First-principles data

Within DFT-PBEsol, BaLi₂SiSTeSe₂ [Cm, no. 8] is found to have an E_form of -1.18 eV per atom.

Ni₄PtCoMn₄ [P4/m, no. 83] was studied in DFT-PBEsol (remark: not the ground state), where its E_form equals -0.03 eV per atom.

SnK₂H₅F [I4mm, no. 107] was studied in DFT-r2SCAN, where its E_form equals -0.57 eV per atom.

Within r2SCAN+rVV10, PdNi7Ge4 [P-3m1] is found to have an E_form of -0.27 eV per atom.

Within RPA@r2SCAN, Ir2PtNi [P4/mmm] is found to have an E_form of 0.07 eV per atom.

Within r2SCAN+SOC, Sb₄SeS₂ [R3̄m, no. 166] (remark: doubtful: it includes the strain energy of another functional's geometry) is found to have an E_form of -0.14 eV per atom.

In the lab, YGa (Cmcm) shows a formation enthalpy of -140 kJ/mol, or -0.74 eV/atom (powder, high-temperature direct synthesis calorimetry). YGa [Cmcm] was studied in BEEF-vdW, where its E_form equals -0.65 eV per atom.

VCuF₆ [R3̄, no. 148] was studied in DFT-PBEsol, where its E_form equals -2.38 eV per atom.

Within DFT (LDA), AlIn₂PAs₂ [Pm, no. 6] (remark: doubtful: it includes the strain energy of another functional's geometry) is found to have an E_form of -0.29 eV per atom.

Within DFT-r2SCAN, Zn₄Pd₃Mn [P4/mmm, no. 123] (remark: doubtful: it includes the strain energy of another functional's geometry) is found to have an E_form of -0.44 eV per atom.

In the lab, HfSi (Pnma) shows a formation enthalpy of -142.26 kJ/mol, or -0.73719 eV/atom. HfSi [Fm-3m] was studied in DFT-r2SCAN, where its E_form equals -0.60 eV per atom.

Within DFT-r2SCAN, In₅Zn₂Hf₄ [P2/m, no. 10] is found to have an E_form of -0.26 eV per atom.

Ag₃C [P6₃22, no. 182] was studied in DFT-PBEsol, where its E_form equals 0.96 eV per atom.

GaPd₃AuNi [P6̄m2, no. 187] was studied in DFT-r2SCAN, where its E_form equals -0.17 eV per atom.

TaCr8 [I4/mmm] was studied in TM (remark: doubtful: it includes the strain energy of another functional's geometry), where its E_form equals 0.08 eV per atom.

Within mBEEF, PbHf₂KO₆ [C2/c, no. 15] (remark: doubtful: it includes the strain energy of another functional's geometry) is found to have an E_form of -2.75 eV per atom.

Within vdW-DF, SnPt₄Sc₅ [P4/mmm, no. 123] (remark: doubtful: it includes the strain energy of another functional's geometry) is found to have an E_form of -1.13 eV per atom.

CdZnSeTe [R3m] was studied in PET-OMat-S+D3(BJ) (machine-learned potential), where its E_form equals -0.41 eV per atom.

Cu₂CeLaSi₂ [P6̄m2, no. 187] was studied in DFT-r2SCAN (remark: doubtful), where its E_form equals -0.65 eV per atom.

Ge2Sn2STe3 [Pmmm] was studied in rSCAN (remark: doubtful: it includes the strain energy of another functional's geometry), where its E_form equals -0.12 eV per atom.

C₁₂H₄N₂S₂ [P1̄, no. 2] was studied in PBEsol+D3(BJ) (remark: doubtful: it includes the strain energy of another functional's geometry), where its E_form equals 0.25 eV per atom.

Ni₄Co₃PdGe₄ [P3m1, no. 156] was studied in MACE-MPA-0 (machine-learned potential), where its E_form equals -0.18 eV per atom.

NiInF₃ [Pm3̄m, no. 221] was studied in DFT-r2SCAN, where its E_form equals -2.03 eV per atom.

Ni₂NpGe₂ [I4/mmm, no. 139] was studied in DFT-PBEsol (remark: not the ground state), where its E_form equals -0.31 eV per atom.

CoK₅SeO₂ [P4/mmm, no. 123] was studied in DFT-r2SCAN, where its E_form equals -1.28 eV per atom.

Within DFT-r2SCAN, Pt₃Zr₃Ge₂Si [P6̄2m, no. 189] is found to have an E_form of -1.07 eV per atom.

Within PET-OMat-S (machine-learned potential), an isolated sheet of SnZrSSe₃ is found to have an E_form of -0.84 eV per atom.

Within DFT-r2SCAN, La2AuAgSi2 [P-6m2] is found to have an E_form of -0.79 eV per atom.

CoIrZr₆ [I4/mmm, no. 139] was studied in DFT-PBEsol, where its E_form equals -0.31 eV per atom.

Within OFR2, CuNiLa₂ [P4/mmm, no. 123] (remark: doubtful: it includes the strain energy of another functional's geometry) is found to have an E_form of -0.16 eV per atom.

PtNi₂IrSc₂ [P1, no. 1] was studied in DFT-r2SCAN, where its E_form equals -0.78 eV per atom.

Within DFT (LDA), Bi₃AgAs₂Te₂ [P4̄m2, no. 115] (remark: doubtful: it includes the strain energy of another functional's geometry) is found to have an E_form of 0.20 eV per atom.